[r²SCAN] AlB2-type niobium diboride in P6/mmm: volume = 9.2 Å3/atom
[r²SCAN] NiScB2 in Pnma: volume = 10.3 Å3/atom
[HSE06] B3 beryllium telluride: volume = 22.4 Å3/atom
[r²SCAN+rVV10] Mg2HgS3 in Cmc21: volume = 23.4 Å3/atom
[HSEsol] PbZn16Si16Sb31 in C2: volume = 26.9 Å3/atom
[r²SCAN+rVV10] MnGe2Se4 in P21/m: volume = 25.0 Å3/atom
[HSE06] Nb2TiZnO8 in P2: volume = 11.0 Å3/atom
[r²SCAN] Rh3Ti2Ca in P4/mmm: volume = 16.6 Å3/atom
[r²SCAN] CoAgS2 in R-3m: volume = 17.2 Å3/atom
[r²SCAN+U] Mn6Li5O12 in P1: volume = 9.6 Å3/atom
[r²SCAN] silver indium telluride in I-42d: volume = 34.1 Å3/atom; vs expt.: volume 33.02 Å³/atom (diffraction)
[r²SCAN] Mg2NiIrO6 in R3: volume = 10.1 Å3/atom
[r²SCAN+rVV10] X1-LSO: volume = 12.0 Å3/atom; vs expt.: volume 12.04 Å³/atom (diffraction)
[r²SCAN+U] FeMo7P16O56 in P-1: volume = 13.0 Å3/atom
[rev-vdW-DF2] diniobium carbide in P-3m1: volume = 14.0 Å3/atom
[r²SCAN] monoclinic barium orthotitanate: volume = 17.8 Å3/atom; vs expt.: volume 17.65 Å³/atom (diffraction)